hybrid DFT (HSE06) run on ordered InAs₀.₅P₀.₅ in P4/mmm, +0.75% shear strain between [001] and [110] finished: theoretical electronic band gap = 0.0 eV
mBJ run on lithium metastannate (Li₂SnO₃) in Cmc2₁ finished: theoretical electronic band gap = 3.9 eV
HISS run on TaCo₄Al₅ in P4/mmm, -0.5% biaxial strain in the (001) plane finished: theoretical electronic band gap = 0.0 eV
B3PW91 run on Pb₄H₆Cl₁₀Si₄ in P1̄, -3.6% uniaxial strain along [100] finished: theoretical electronic band gap = 3.3 eV
DFT (r2SCAN) run on CoIn₂TiO₆ in R3 finished: theoretical electronic band gap = 1.2 eV
HSE06+D3 run on C₄H₆S₂ in P2₁/c finished: theoretical electronic band gap = 2.7 eV
hybrid DFT (HSE06) run on TaP in I41md, +2% uniaxial strain along [001], other dimensions held finished: theoretical electronic band gap = 0.0 eV [measured: unstrained TaP (I41md): band gap = 0 eV (metallic, no gap)]
HSE12s run on Hf₅Sb₄ in I4/m, on the lattice of Hf5Bi4 finished: theoretical electronic band gap = 0.0 eV
DFT-LDA run on FeBr₄ in I4̄2m finished: theoretical electronic band gap = 0.0 eV
hybrid DFT (HSE06) run on Zr₃PO in R3̄ finished: theoretical electronic band gap = 0.0 eV
DFT (r2SCAN) run on Mg2ScPd9 in R-3m, at 8 GPa finished: theoretical electronic band gap = 0.0 eV
HSEsol run on MgHgSe2 in Pm finished: theoretical electronic band gap = 1.4 eV
DFT (PBEsol) run on FeIr₄Si₂ in R3̄m finished: theoretical electronic band gap = 0.0 eV
hybrid DFT (HSE06) run on WZ gallium monoarsenide, +3% biaxial strain in the (11-20) plane, other dimensions held finished: theoretical electronic band gap = 0.7 eV [measured: unstrained GaAs (phase not stated): band gap = 1.43 eV (E0 gap)]
LC-ωPBE run on AuC₆F₅ in Cmcm finished: theoretical electronic band gap = 7.5 eV
hybrid DFT (HSE06) run on NbWMoS₆ in Cm, on the lattice of NbWMoSe6 finished: theoretical electronic band gap = 0.0 eV